Calculated properties

Within GGA-PBEsol, CsCl-type LiHg is found to have a volume of 17.3 Å³ per atom. In the lab, it shows a volume of 17.76 Å³/atom (diffraction).

cubic BAs in F-43m (+1.2% biaxial strain in the (001) plane) was studied in r²SCAN, where its volume equals 13.9 Å³ per atom. When unstrained BAs (F-43m) is measured, the volume is 13.63 Å³/atom (diffraction).

Within SevenNet-0+D3(BJ) (machine-learned potential), ScAlN2 in R3m, No. 160 ([1-100] axis strained uniaxially by -0.5%) is found to have a volume of 12.2 Å³ per atom.

Within PET-OMat-S (machine-learned potential), GaAl2P3 in I-4m2 (-0.8% uniaxial strain along [001]) is found to have a volume of 20.8 Å³ per atom.

fluorite-type LuH2 (+1.5% (001) biaxial strain) was studied in vdW-DF-cx, where its volume equals 10.4 Å³ per atom. In the lab, unstrained LuH2 (Fm-3m) shows a volume of 10.62 Å³/atom (diffraction).

Within PET-MAD-S 1.6 (machine-learned potential), InAl2N3 in P3m1 (-1.5% biaxial strain in the (0001) plane) is found to have a volume of 11.8 Å³ per atom.

Within GGA-PBEsol, Ti2CuAg in P4/mmm, No. 123 is found to have a volume of 15.0 Å³ per atom.

KS3Br in R3m, No. 160 was studied in GGA-PBE, where its volume equals 33.7 Å³ per atom.

AuIn2 in Fm-3m, No. 225 was studied in r²SCAN, where its volume equals 23.7 Å³ per atom. In the lab, it shows a volume of 22.91 Å³/atom (diffraction).

Within PET-OMAD-S (machine-learned potential), cubic ScN is found to have a volume of 11.1 Å³ per atom. In the lab, it shows a volume of 10.94 Å³/atom (diffraction).

Within GGA-PBEsol, ZrRuNiSi2 in I-4m2 is found to have a volume of 14.3 Å³ per atom.

AlNi in R-3m was studied in GGA-PBE, where its volume equals 12.6 Å³ per atom. In the lab, AlNi (Pm-3m) shows a volume of 11.96 Å³/atom (diffraction).